When neutral Li in an interstitial position (Li_{i}) in Al4SrBaO8 (Imm2, orthorhombic) (28-atom cell) is calculated with DFT (PBEsol), the calculated widest gap near the Fermi level is 4.099 eV and the calculated gap between filled and empty levels is 0.000 eV.

When MgCdZnSe3 (P3m1) is calculated with r2SCAN+D3(BJ), the calculated widest gap near the Fermi level is 1.610 eV and the calculated gap between filled and empty levels is 1.610 eV.

When S substituting for Cl in Cs2CaCl2I2 (I4/mmm) (1 in 10) is calculated with DD-r2SCANH (remark: doubtful), the calculated widest gap near the Fermi level is 3.892 eV.

We ran LC-ωPBE on S substituting for O (5-fold site) in KNbO3 (Amm2) (8.33% S) (remark: doubtful: the cells may differ in a second way, such as a distortion that only some of them made, so their differences needn't come from the stated change) and found that its calculated widest gap near the Fermi level is 8.525 eV and its calculated gap between filled and empty levels is 8.525 eV.

We ran r2SCAN+rVV10 on In substituting for Mg (site 2 of 2) in Mg2CdZn3Te6 (P1) (1 in 4) and found that its calculated widest gap near the Fermi level is 1.022 eV and its calculated gap between filled and empty levels is 0.000 eV.

When Na2MnNiO4 (P2/m) is calculated with HSE03, the calculated widest gap near the Fermi level is 1.412 eV, the calculated gap between filled and empty levels is 1.412 eV and the largest spin moment on one atom is 3.022 μB.

We ran GW (G₀W₀@r2SCAN) on Al2TaNbO8 (Cm) and found that its calculated widest gap near the Fermi level is 5.977 eV and its calculated gap between filled and empty levels is 5.977 eV.

When Ga2In5P5As2 (Cm, monoclinic) is calculated with r2SCAN+D3(BJ)-ATM, the calculated widest gap near the Fermi level is 0.525 eV and the calculated gap between filled and empty levels is 0.525 eV.

We ran DD-r2SCANH on Ta incorporated on the Mg sublattice (Ta_{Mg}) (4-fold site) in magnesium orthosilicate (Cmc21, orthorhombic) (1 in 12) (remark: doubtful) and found that its calculated widest gap near the Fermi level is 4.642 eV. In the lab, undoped Mg2SiO4 (forsterite, Pnma) shows a band gap of 8.7 eV (300 K, normal-incidence specular reflectance).

We ran DFT (r2SCAN) on Mn incorporated on the Fe sublattice (Mn_{Fe}) in monoclinic sodium hexafluoroferrate(III) (1 in 4) and found that its calculated widest gap near the Fermi level is 1.666 eV and its calculated gap between filled and empty levels is 1.166 eV.

We ran M06-2X on Zn6S5Se (C222, orthorhombic) and found that its calculated widest gap near the Fermi level is 5.769 eV and its calculated gap between filled and empty levels is 5.769 eV.

We ran GAM on O incorporated on the F sublattice (O_{F}) (next to 1 Zn) in ZnFr2F4 (I4/mmm, tetragonal) (1 in 20) and found that its calculated widest gap near the Fermi level is 3.515 eV and its calculated gap between filled and empty levels is 0.000 eV.

We ran DD-r2SCANH on a neutral O vacancy (next to 1 Al and 1 Mo) in Sr3Al2MoO9 (P-3m1) (45-atom cell) and found that its calculated widest gap near the Fermi level is 1.240 eV, its calculated gap between filled and empty levels is 1.149 eV, its net spin moment of the cell is 2 μB and its largest spin moment on one atom is 0.552 μB.

When CrRb3H6 (Fm-3m, cubic) is calculated with optB86b-vdW+SOC, the calculated widest gap near the Fermi level is 1.938 eV and the calculated gap between filled and empty levels is 1.938 eV.

We ran hybrid DFT (HSE06) on a neutral N-on-B antisite in CsBC4N4 (I41/a) (40-atom cell) and found that its calculated widest gap near the Fermi level is 3.492 eV and its calculated gap between filled and empty levels is 3.492 eV.

We ran LDA+U on Mo2FeKO8 (P-3, trigonal) and found that its calculated widest gap near the Fermi level is 1.999 eV and its calculated gap between filled and empty levels is 1.999 eV.

We ran HSEsol on a neutral vacant O site (Va_{O}) (next to 1 Cr and 2 Pd) in a sheet of Pd2CrO6 (27-atom cell) (remark: doubtful: the run may have ended in a false, metastable or unconverged electronic or spin state) and found that its calculated widest gap near the Fermi level is 1.109 eV and its calculated gap between filled and empty levels is 1.109 eV.

We ran rVV10 on Mn2MgCl6 (C2/m, monoclinic) (remark: not the ground state) and found that its calculated widest gap near the Fermi level is 1.640 eV and its calculated gap between filled and empty levels is 1.640 eV.

We ran optPBE-vdW on a neutral vacant Cd site (Va_{Cd}) (site 4 of 5) in Cd5PbS3Te3 (Cm, monoclinic) (36-atom cell) and found that its calculated widest gap near the Fermi level is 0.504 eV and its calculated gap between filled and empty levels is 0.000 eV.

When Si incorporated on the As sublattice (Si_{As}) (site 2 of 3) in In5PAs3Sb (C2, monoclinic) (1 in 9) is calculated with hybrid DFT (HSE06), the calculated widest gap near the Fermi level is 0.325 eV and the calculated gap between filled and empty levels is 0.000 eV.

When Ga2In2S3Te (Pm, monoclinic) is calculated with hybrid DFT (HSE06), the calculated widest gap near the Fermi level is 1.655 eV and the calculated gap between filled and empty levels is 1.655 eV.

When Ca substituting for Mg in MgO (Fm-3m) (1 in 27) is calculated with hybrid DFT (HSE06), the calculated widest gap near the Fermi level is 6.432 eV and the calculated gap between filled and empty levels is 6.432 eV. In experiments on undoped MgO (Fm-3m), the band gap is 7.8 eV.

We ran CAM-B3LYP on In substituting for Ga (next to 2 As and 2 Bi) in Ga4As3Bi (C2) (1 in 24) (remark: doubtful) and found that its calculated widest gap near the Fermi level is 1.525 eV and its calculated gap between filled and empty levels is 1.525 eV.

When As substituting for S (next to 3 Ag, 2 Ba and 1 Bi) in Ba2Ag5BiS6 (C2/m) (8.33% As) is calculated with MS0, the calculated widest gap near the Fermi level is 1.210 eV and the calculated gap between filled and empty levels is 0.000 eV.